| Compound | Space group | experimental value | Method | Remark | Result |
|---|---|---|---|---|---|
| AgI | P63mc | AgI (wurtzite, P63mc): band gap = 2.8 eV (300 K) | HSE06 | - | calculated least direct gap 2.50 eV |
| PdSiS3 | C2/m, #12 | - | HSE06 | - | calculated least direct gap 2.63 eV |
| Ba4ZrTi2SnO12 | P63mc, #186 | - | HSE06 | - | calculated least direct gap 4.22 eV; density 6.24 g/cm³ |
| Cu2SiTe2Se | Cmc21, #36 | - | HSE06 | - | calculated least direct gap 1.20 eV |
| Ca2FeOsO6 | P21/c, #14 | - | r²SCAN+U | - | calculated least direct gap 1.27 eV |
| CuAu-ordered CuAlSe2 | P-4m2 | CuAlSe2 (chalcopyrite, I-42d): band gap = 2.67 eV (298 K) | HSE06 | - | calculated least direct gap 1.91 eV |
| NaSbS2 | R-3m, #166 | NaSbS2 (alloy, Fm-3m): smallest direct gap = 2.0 eV (film, optical absorption); NaSbS2 (monoclinic, C2/c): band gap = 1.73 eV (powder, 300 K, UV-Vis diffuse reflectance) | HSE06 | - | calculated least direct gap 1.76 eV; calculated band gap with spin-orbit coupling 1.46 eV |
| tetragonal garnet CaGeO3 | - | density = 4.44 g/cm³ (garnet) | HSE06 | - | calculated least direct gap 4.69 eV; calculated band gap with spin-orbit coupling 4.62 eV; density 4.39 g/cm³; energy above competing phases 12 meV/atom |
| PbSn2S6 | P-31m, #162 | - | HSE06+D3 | - | calculated least direct gap 1.56 eV; density 5.30 g/cm³ |
| Sr2Si5N8 | Cc | Sr2Si5N8 (Pmn21): optical gap = 4.4 eV (approximate, reflection spectrum) | HSE06 | - | calculated least direct gap 4.85 eV; calculated band gap with spin-orbit coupling 4.55 eV |
| Mo2CrSi2B6P12 | C2 | - | HSE06 | - | calculated least direct gap 0.37 eV; density 3.42 g/cm³; energy above competing phases 304 meV/atom |
| TaW12ReS28 | Pm, #6 | - | HSE06+D3 | - | calculated least direct gap 1.64 eV; calculated band gap with spin-orbit coupling 1.45 eV; density 7.83 g/cm³; energy above competing phases 17 meV/atom |
| NaCuO2 | Pmmn | - | r²SCAN+U | - | calculated least direct gap 1.22 eV |
| LiNbO3-type ZnTiO3 | - | ZnTiO3 (R-3): band gap = 3.1 eV, density = 5.12 g/cm³ (298 K) | HSE06 | - | calculated least direct gap 4.70 eV; density 5.23 g/cm³ |
| RaLa2Al2O7 | I4/mmm, #139 | - | HSE06 | - | calculated least direct gap 4.51 eV; calculated band gap with spin-orbit coupling 3.85 eV; density 7.34 g/cm³; energy above competing phases 88 meV/atom |
| LiCa3Mg5P5S | P3m1, #156 | - | HSE06 | - | calculated least direct gap 2.85 eV; density 2.29 g/cm³; energy above competing phases 13 meV/atom |
| AgPa3N4S2 | I-4m2 | - | HSE06 | - | calculated least direct gap 1.91 eV; calculated band gap with spin-orbit coupling 1.70 eV; density 9.25 g/cm³; energy above competing phases -20 meV/atom |
| Cs2CuCdInS4 | Cc | - | HSE06 | - | calculated least direct gap 2.52 eV |
| GeSe2 | Ibam | GeSe2 (P21/c): band gap = 2.5 eV (crystalline); GeSe2 (orthorhombic): density = 4.345 g/cm³ | HSE06+D3 | - | calculated least direct gap 1.98 eV; density 4.67 g/cm³; energy above competing phases 46 meV/atom |
| cubic Ag2O | Pn-3m, #224 | band gap = 1.2 eV | r²SCAN+U | - | calculated least direct gap 0.24 eV |
| monoclinic Sm2O3 | - | Sm2O3 (B-form, C2/m): optical gap = 5.04 eV (film, 298 K, UV absorption edge) | HSE06 | 4f levels left out | calculated least direct gap 5.41 eV |
| GeTe | Pnma, #62 | - | HSE06 | - | calculated least direct gap 0.84 eV |
| NaGeB6 | Cmcm, #63 | - | HSE06 | - | calculated least direct gap 3.17 eV |
| LiTiO(AsO4) | C2/c | - | HSE06+D3 | - | calculated least direct gap 4.44 eV; calculated band gap with spin-orbit coupling 4.44 eV; density 3.98 g/cm³; energy above competing phases 41 meV/atom |
| La4Sc3AlO12 | P-1, #2 | - | HSE06 | - | calculated least direct gap 5.90 eV; calculated band gap with spin-orbit coupling 5.89 eV |
| SrCeCu2O4 | C2/m, #12 | - | r²SCAN+U | - | calculated least direct gap 1.74 eV; calculated band gap with spin-orbit coupling 1.61 eV |
| Ba6Sn2NBr | I4/m, #87 | - | HSE06 | - | calculated least direct gap 0.50 eV |
| Ra2LuTaO6 | Fm-3m, #225 | - | PBE0 | - | calculated least direct gap 5.91 eV; calculated band gap with spin-orbit coupling 5.74 eV; density 9.90 g/cm³; energy above competing phases -78 meV/atom |
| Al2SnO5 | Pbam, #55 | - | HSE06 | - | calculated least direct gap 3.66 eV; calculated band gap with spin-orbit coupling 3.66 eV |
| BeSeO4 | I-4, #82 | - | HSE06 | - | calculated least direct gap 6.91 eV; calculated band gap with spin-orbit coupling 6.56 eV |
| FePt2ScO6 | Cccm | - | r²SCAN+U | - | calculated least direct gap 0.16 eV |
| SiC | R-3m, #166 | SiC (cubic, F-43m): smallest direct gap = 6.0 eV (300 K) | HSE06 | - | calculated least direct gap 2.71 eV |